Formula  Symmetry  System  observed  Functional  Remark  Result
hafnium titanium tin sulfide (Hf2TiSnS8)  P3m1  neutral Sn on the S site (site 8 of 8), supercell of 36 atoms  -  HSE06+D3(BJ)  doubtful: the moment doesn't fit the electron count, so bands are partly filled on this k-mesh  theoretical maximum gap around the Fermi energy 0.667 eV; theoretical occupied-unoccupied gap 0.000 eV; net spin magnetization integrated over the cell 1 μB; highest spin moment of any atom 0.139 μB
Fe3Al2Si3  P-1  -  band gap 0.18 eV (polycrystal, Arrhenius plot of resistivity)  DD-r2SCANH  -  theoretical maximum gap around the Fermi energy 0.609 eV; theoretical occupied-unoccupied gap 0.609 eV
ordered In0.125Ga0.875P0.625As0.375  Cm  -  -  rMGGAC  -  theoretical maximum gap around the Fermi energy 2.104 eV; theoretical occupied-unoccupied gap 2.104 eV
CsKCdPb  Ama2  As substituting for Pb, 1 in 8  -  HSE  -  theoretical maximum gap around the Fermi energy 0.345 eV; theoretical occupied-unoccupied gap 0.000 eV
magnesium zinc oxide (Mg2ZnO3)  P42/mmc  substitutional Al impurity at the Zn site, on 1 of 8 sublattice sites  -  LDA  -  theoretical maximum gap around the Fermi energy 1.951 eV; theoretical occupied-unoccupied gap 0.000 eV
bismuth gallium oxide (BiGaO3)  R-3  substitutional N impurity at the O site, on 1 of 24 sublattice sites  -  DD-RSH-CAM  -  theoretical maximum gap around the Fermi energy 4.146 eV; theoretical occupied-unoccupied gap 4.146 eV; net spin magnetization integrated over the cell 1 μB; highest spin moment of any atom 0.763 μB
TiSn3S8  R-3m  -  -  HSEsol  -  theoretical maximum gap around the Fermi energy 1.318 eV; theoretical occupied-unoccupied gap 1.318 eV
Y3In3Ga2N8  Pm  -  -  DD-r2SCANH  -  theoretical maximum gap around the Fermi energy 2.007 eV; theoretical occupied-unoccupied gap 2.007 eV
Na3Ba3PBi2  P31m  neutral P interstitial, 27-atom cell  -  HSE  doubtful  theoretical maximum gap around the Fermi energy 0.351 eV
sodium calcium tin bromide (Na2CaSnBr6)  R3  substitutional Hg impurity at the Na site (site 2 of 2), on 1 of 6 sublattice sites  -  GGA-PBEsol  -  theoretical maximum gap around the Fermi energy 1.906 eV; theoretical occupied-unoccupied gap 0.224 eV
ordered Mg0.5Hg0.5Se0.5Te0.5  Pmm2  substitutional Br impurity at the Te site, on 1 of 8 sublattice sites  -  OFR2  -  theoretical maximum gap around the Fermi energy 0.463 eV; theoretical occupied-unoccupied gap 0.000 eV
ordered Sb2Se1.5Te1.5  -  2D sheet  -  r²SCAN  -  theoretical maximum gap around the Fermi energy 0.765 eV; theoretical occupied-unoccupied gap 0.765 eV
potassium barium cadmium telluride (K2BaCd2Te4)  P-1  substitutional Sb impurity at the Cd site, on 1 of 6 sublattice sites  -  HSE  -  theoretical maximum gap around the Fermi energy 1.062 eV; theoretical occupied-unoccupied gap 1.062 eV; net spin magnetization integrated over the cell 1 μB; highest spin moment of any atom 0.449 μB
4H-ZnS  P63mc  Pt substituting for Zn (site 1 of 2), 1 in 16  undoped ZnS (4H, P63mc): band gap 3.85 eV  HSE  -  theoretical maximum gap around the Fermi energy 1.106 eV; theoretical occupied-unoccupied gap 0.000 eV; highest spin moment of any atom 0.973 μB
W3MoSe7Te  Pm  -  -  LDA  -  theoretical maximum gap around the Fermi energy 0.842 eV; theoretical occupied-unoccupied gap 0.842 eV
LaZrSbO6  P312  substitutional N impurity at the O site, 16.7% N doping  -  TPSSh  -  theoretical maximum gap around the Fermi energy 2.139 eV; theoretical occupied-unoccupied gap 2.139 eV; net spin magnetization integrated over the cell 1 μB; highest spin moment of any atom 0.575 μB
stannite copper zinc silicon sulfide  -  substitutional Sb impurity at the S site, on 1 of 16 sublattice sites  undoped Cu2ZnSiS4 (orthorhombic, wurtzite-derived, Pmn21): band gap 3.04 eV  HSE  doubtful  theoretical maximum gap around the Fermi energy 1.107 eV; net spin magnetization integrated over the cell 0.000 μB; highest spin moment of any atom 0.000 μB
Ga3P2As  P3m1  substitutional Cd impurity at the Ga site (site 4 of 6), on 1 of 18 sublattice sites  -  HSE  -  theoretical maximum gap around the Fermi energy 1.431 eV; theoretical occupied-unoccupied gap 0.000 eV
LuAlNb2O8  P1  -  -  DD-PBE0  -  theoretical maximum gap around the Fermi energy 5.679 eV; theoretical occupied-unoccupied gap 5.679 eV
Pb7S4Se3  P1  -  -  B3LYP  -  theoretical maximum gap around the Fermi energy 1.219 eV; theoretical occupied-unoccupied gap 1.219 eV
2H-molybdenum ditelluride  -  substitutional Se impurity at the Te site, 6.25% Se doping  undoped MoTe2 (2H (alpha), P63/mmc): band gap 0.96 eV (77 K, scanning tunneling spectroscopy)  rVV10  -  theoretical maximum gap around the Fermi energy 0.673 eV; theoretical occupied-unoccupied gap 0.673 eV
ordered Mg0.25Cd0.75Te  P-43m  substitutional S impurity at the Te site, on 1 of 16 sublattice sites  -  Hartree-Fock  -  theoretical maximum gap around the Fermi energy 7.423 eV; theoretical occupied-unoccupied gap 7.423 eV
sodium tetraselenide  I-42d  -  -  vdW-DF3-opt2  -  theoretical maximum gap around the Fermi energy 1.225 eV; theoretical occupied-unoccupied gap 1.225 eV
niobium gallium fluoride (NbGaF6)  P312  neutral missing F atom, supercell of 24 atoms  -  HSE  doubtful  theoretical maximum gap around the Fermi energy 3.072 eV